Computed values

NaBiTi2O6 [R3], +1.6% uniaxial strain along [0001] by DFT-PBEsol => static dielectric constant 68 [expt.: unstrained Na0.5Bi0.5TiO3 (rhombohedral perovskite, R3c): static permittivity 150 (ceramic, 10 K, IR and THz spectroscopy)]